Formula; Space group; Method; Result; measured
SrCaGa; Pnma; DFT (r2SCAN); "bare conduction-electron plasma energy Ep 3.81 eV; minimum unscreened plasma energy over polarizations 3.02 eV; ħω of the lowest plasmon 10.07 eV; −ε′/ε″ (633 nm) 1.0; absorptance averaged over the solar spectrum in the opaque limit 35 %; luminous transmittance of a 10 nm thick film 51 %"; -
SrCa2Zn2Si2; R-3m; r²SCAN+rVV10; absorptive part ε2 of the interband dielectric function averaged from 800 to 2500 nm 19; -
K3Ho2ScO6; C2/m; DFT (r2SCAN); "shortest Sc–O distance 2.18 Å; shortest Ho–O distance 2.28 Å; shortest K–O distance 2.72 Å"; -
Al6Ge5; R-3c; DFT (r2SCAN); "pressure coefficient of the band gap dE_g/dP 11.6 meV/GPa; theoretical dE_g/d ln V -0.85 eV; theoretical aV (lowest direct gap) -2.45 eV; bulk modulus 73.9 GPa"; -
Ca8Sb5Te; I-4; r²SCAN+rVV10; "Vzz(Te) 4.75 ×10²¹ V/m²; asymmetry parameter of the electric field gradient at Te 0.00"; -
C16H6CoN10; P21/c; r²SCAN+rVV10; "stiffness coefficient c44 7.3 GPa; stiffness coefficient c55 13.0 GPa; stiffness coefficient c66 7.5 GPa; stiffness coefficient c15 -6.5 GPa; stiffness coefficient c25 -7.9 GPa; stiffness coefficient c35 -13.2 GPa"; -
VCuZn3; C2/m; DFT (r2SCAN); "V 3d partial density of states at the Fermi level per eV per V atom 0.93; Cu 3d partial density of states at the Fermi level per eV per Cu atom 0.095; Zn 3d partial density of states at the Fermi level per eV per Zn atom 0.010"; -
CsGdCr2O8; P-3m1; DFT (r2SCAN); mean local plus induced spin moment per Gd atom 7 μB; -
Sr2Pd3PtSn4; P-4m2; DFT (r2SCAN); "L* value 83; CIELAB red-green coordinate a* -1; CIELAB b* 17; colour coordinate C* (CIELAB) 17"; -
Mn3PdP2; Pmc21; DFT (r2SCAN); "elastic shear modulus 49.8 GPa; Young's modulus (Y) 127 GPa; Poisson ratio (ν) 0.28; density 6.51 g/cm³; bulk modulus 95.1 GPa; universal elastic anisotropy index 0.05"; -
α-PbO2; Pbcn; DFT (r2SCAN); "interband contribution to ε2 at 3 eV 3.3; interband contribution to ε2 at 5 eV 5.2"; -
Rb2WSe4 (rubidium tetraselenotungstate); Pnma; hybrid DFT (HSE06); "theoretical direct band gap 2.00 eV; theoretical band gap including spin-orbit coupling 1.97 eV; theoretical Eg^dir (with SOC) 1.97 eV"; -
LiTlO; Pmmn; r²SCAN+rVV10; "average Bader volume per Li atom 2.9 Å3; average Bader volume per Tl atom 29.2 Å3; average Bader volume per O atom 16.7 Å3"; -
Rb4NpO5; I4; DFT (r2SCAN); modulus of the Np atomic spin moment with SO coupling 0.90 μB; -
KH2C10O8S4; P-1; DFT (r2SCAN); cell volume per atom 13.8 Å³/atom; volume = 13.72 Å³/atom (293 K, diffraction)
Hf7Co2As2; Imm2; DFT (r2SCAN); "mean Bader effective charge QB of Hf 1.18 e; mean Bader effective charge QB of Co -2.32 e; mean Bader effective charge QB of As -1.80 e"; -
Rb2TlI3; C2/m; r²SCAN+rVV10; "distance to the convex hull 12 meV atom⁻¹; cohesive energy 2.77 eV/atom; density 4.51 g/cm³; heat of formation with spin-orbit effects included -1.331 eV/atom"; -
Ba3Fe2HfO8; P-3m1; r²SCAN+U; "distance to the convex hull 65 meV atom⁻¹; density 6.18 g/cm³; heat of formation with spin-orbit effects included -2.792 eV/atom"; -
ZrPtZn2; F-43m; DFT (r2SCAN); DOS(EF) 0.39 per eV per atom; -
C4H7Al3FN2O12P3; P-1; r²SCAN+rVV10; cell volume per atom 11.7 Å³/atom; volume = 11.90 Å³/atom (293 K, diffraction)
Ba7In(BO3)6; R-3; DFT (r2SCAN); stiffness coefficient c15 2.9 GPa; -
Pd4Cu5Au2; C2/m; DFT (r2SCAN); theoretical band gap including spin-orbit coupling 0.00 eV; -
Ag4Hg3Sn2Se9; P1; r²SCAN+rVV10 shifted to the HSE06 gap; "zero-frequency electronic refractive index 2.97; clamped-ion dielectric permittivity ε(∞) 8.81; refractive index at 589 nm 3.36; optical birefringence (λ → ∞) 0.206; birefringence at 589 nm 0.315; absorption threshold for vertical transitions at α = 1 μm⁻¹ 1.08 eV"; -
RbRhAs2O7; P-1; DFT (r2SCAN); cell volume per atom 14.5 Å³/atom; -